First-principles data

[PBE+D3(BJ)-ATM] SeV (space group Cmcm): net magnetic moment μ = 0.0 μB/atom
[PBE+D3(BJ)] gamma-InSe, ε_[0001] = -1%, uniaxial: lowest optical phonon frequency at Γ (imaginary shown as negative) = 39.54 1/cm
[r²SCAN] Hf2S2Se4Zr, 2D form, uniaxial strain εyy = +0.75%, y in-plane and ⊥ shortest lattice vector: theoretical E_gap = 1.1 eV
[CHGNet 0.3.0 (machine-learned potential)] GeO6Si2 (space group C2), (001) in-plane biaxial strain of -3%: ΔE vs. the undeformed cell = 4.884 meV atom⁻¹, direction-averaged in-plane stress σip (positive for tension) = -1.866 GPa
[PBE] In7PAs3Sb3 (space group Imm2), -1% biaxial strain in the (001) plane: maximum distance from As to its first-shell neighbors = 2.699 Å, εzz (z normal to the (001) plane) = 1.084 %
[r²SCAN+rVV10] Sb2Se (space group P4/nmm): density of states within about 0.2 eV of the Fermi energy = 0.391 states/eV per atom
[LDA] Cl6Mo (space group Im-3m): volume = 31 Å^3/atom
[SevenNet-l3i5 (machine-learned potential)] O4SiTi (space group P2) (remark: without LO-TO splitting): highest optical phonon frequency at Γ = 1104 1/cm
[HSE06@PBE] Al2HfO6Sr (space group R32): theoretical E_gap = 5.5 eV
[PBE] β-B4LaO12Sc3, ε_[1-100] = -2%, uniaxial: theoretical smallest direct gap = 4.425 eV
[PBE] Hf2KLaO6 (space group I-42m), ε_[001] = +1.5%, uniaxial: theoretical E_gap = 4.0 eV
[PBE] SrCu2B2O6 (space group I4/mcm) (remark: not the ground state): lattice constant a = 9.107 Å, unit-cell parameter c = 6.882 Å, volumetric mass density = 3.868 g/cc, mean nearest-neighbour (NN) spacing = 1.600 Å, d_min(Cu–first shell) = 1.946 Å, maximum distance from Cu to its first-shell neighbors = 1.970 Å [expt.: a = 9.001, c = 6.655 Å (diffraction); SrCu2B2O6 (tetragonal, I-42m): density = 4.1 g/cm³]